Simulation summary

MgLaAg₂Hg₂ (P3̄m1, #164); DFT-PBEsol; softest optical mode frequency at q = 0 (negative if unstable): 33.24 cm⁻¹
SrPt₂Hg₃ (P6/mmm, #191), fixed SrPt₂Zn₃ cell; SevenNet-l3i5 (machine-learned potential); softest optical mode frequency at q = 0 (negative if unstable): -28.95 cm⁻¹
Na2Ag3Br5 (C2/m); DFT-PBEsol; softest optical mode frequency at q = 0 (negative if unstable): 39.26 cm⁻¹; average electronic part of the relative permittivity: 4.784; direction-averaged n(0): 2.187
VCr₃B₂ (Fmm2, #42), -0.8% [001] uniaxial strain; DFT-r2SCAN; softest optical mode frequency at q = 0 (negative if unstable): -168.6 cm⁻¹
TeS₂ (C2, #5), shear strain of +6.75% between the [001] and [010] directions; PET-MAD-S 1.6+D3(BJ) (machine-learned potential) (remark: doubtful: it relaxed to a cell whose proportions differ from the given one's by over 8%); softest optical mode frequency at q = 0 (negative if unstable): 131.6 cm⁻¹
Sc₂In₂S (R3̄m, #166), -1.5% [112̄0] uniaxial strain; PET-MAD-S 1.6 (machine-learned potential); softest optical mode frequency at q = 0 (negative if unstable): 46.67 cm⁻¹
argutite (GeO₂), -2.25% biaxial strain parallel to (110); DFT-PBEsol; softest optical mode frequency at q = 0 (negative if unstable): 121.3 cm⁻¹; average electronic part of the relative permittivity: 4.251; direction-averaged n(0): 2.062 [experiment: unstrained GeO2 (P42/mnm): electronic permittivity = 4.1 (in the basal plane); unstrained GeO2 (tetragonal, rutile, P42/mnm): refractive index = 2.05]
CaPdCu (Imma, #74); PET-OMat-S (machine-learned potential); softest optical mode frequency at q = 0 (negative if unstable): 95.37 cm⁻¹
V₂Au (C2/m, #12), -2.4% [001] uniaxial strain; PET-OMat-S (machine-learned potential); softest optical mode frequency at q = 0 (negative if unstable): 92.50 cm⁻¹
NiAl (P2₁3, #198); DFT-r2SCAN; softest optical mode frequency at q = 0 (negative if unstable): 165.6 cm⁻¹
Pb2CdSn3Se6 (C2/m); PET-MAD-S 1.6 (machine-learned potential); softest optical mode frequency at q = 0 (negative if unstable): -27.70 cm⁻¹
Mo2S2SeTe (P3m1); rVV10; softest optical mode frequency at q = 0 (negative if unstable): 26.95 cm⁻¹
MgCdZn4O6 (P3m1); DFT-r2SCAN; softest optical mode frequency at q = 0 (negative if unstable): 36.41 cm⁻¹; directionally averaged lattice thermal conductivity κL at room temperature: 14.24 W m-1 K-1; in-plane (⊥ c) lattice thermal conductivity at room temperature: 18.54 W m-1 K-1; lattice thermal conductivity (κxx + κyy + κzz)/3 at room temperature with one isotope per element: 15.21 W m-1 K-1
NiAu₂Zn₃ (P4/mmm, #123); DFT-PBEsol; softest optical mode frequency at q = 0 (negative if unstable): 54.30 cm⁻¹
ZnO (P3m1); DFT-HSE06; softest optical mode frequency at q = 0 (negative if unstable): 32.60 cm⁻¹
ordered Mg₀.₈Cd₀.₂S (R3m, #160); DFT-PBEsol; softest optical mode frequency at q = 0 (negative if unstable): 34.97 cm⁻¹; average electronic part of the relative permittivity: 4.479; directionally averaged lattice thermal conductivity κL at room temperature: 10.76 W m-1 K-1; in-plane (⊥ c) lattice thermal conductivity at room temperature: 14.24 W m-1 K-1; lattice thermal conductivity (κxx + κyy + κzz)/3 at room temperature with one isotope per element: 11.15 W m-1 K-1; direction-averaged n(0): 2.116